Simulation summary

* Zr₂PSe₂ [C2/m]: PBEsol computed band gap 0.00 eV
* TaW₄ [R3̄m], -1% (112̄0) biaxial strain: HISS computed band gap 0.00 eV
* Cs2NaInCl6 [Fm-3m], on the lattice of Cs2AgInCl6: PBEsol+D4 computed band gap 3.18 eV; vs expt.: unstrained Cs2NaInCl6 (Fm-3m): optical gap = 4.9 eV (powder, UV-vis absorption)
* Hf₂TiSe₃Te₃ [P3m1], at 2 GPa: TM computed band gap 0.00 eV
* perovskite GdScO₃, -3% uniaxial strain parallel to [001]: HSE06 computed band gap 6.19 eV
* Ge₄SSeTe₂ [R3m], -0.5% (0001) biaxial strain: PBEsol computed band gap 0.30 eV
* beta-GaN, +4.5% [110]/[001] shear strain: HSE06 computed band gap 2.82 eV; vs expt.: unstrained GaN (zincblende, F-43m): band gap = 3.23 eV (direct, modulated photoreflectance)
* BaCu₂P₂ [P4/nmm]: HSE06 computed band gap 0.00 eV
* La₂Zn₂I [P6̄m2]: SCAN computed band gap 0.00 eV
* AgIn2S3I [Cm]: r²SCAN+SOC computed band gap 1.10 eV
* Dy₂ScInO [P4/mmm]: HSE06 computed band gap 0.00 eV
* Cd₂SeTe [I4̄2d]: HSE06 computed band gap 1.42 eV
* Mn₂P [I4/mcm], +2.4% [001]/[110] shear strain: HSE06 computed band gap 0.00 eV; vs expt.: unstrained Mn2P (P-62m): band gap = 0 eV (a metal, no gap)
* Ga₄AlP₃As₂ [R3m], +1.5% (101̄0) biaxial strain: HSE06 computed band gap 1.90 eV
* Ga₆PSb₅ [Pmm2]: r2SCAN computed band gap 0.30 eV
* InGa₃Sb₃As [Pm]: PBE0 computed band gap 1.20 eV
* Zr₂Zn₃Ge [Pmm2]: PBEsol computed band gap 0.00 eV
* BeZn₂CdS₄ [P4̄2m], lattice fixed to that of BeZn₂CdSe₄: HSE06 computed band gap 2.70 eV
* LiAgGa₂Te₄ [I4̄], +3.6% uniaxial strain parallel to [110]: LDA computed band gap 0.84 eV
* kesterite-type Cu₂ZnGeS₄: DD-RSH-CAM computed band gap 2.37 eV; vs expt.: band gap = 2.11 eV (10 K, optical transmission)
* BaAlGaB₂O₇ [R3]: LDA computed band gap 4.28 eV
* Ti₂As [P4/nmm]: mBEEF computed band gap 0.00 eV
* Cu₂CdSiS₄ [I4̄2m]: DD-r²SCANH computed band gap 2.47 eV; vs expt.: Cu2CdSiS4 (orthorhombic, Pmn21): band gap = 2.45 eV
* Ti2Si [I4/mcm]: optB86b-vdW computed band gap 0.00 eV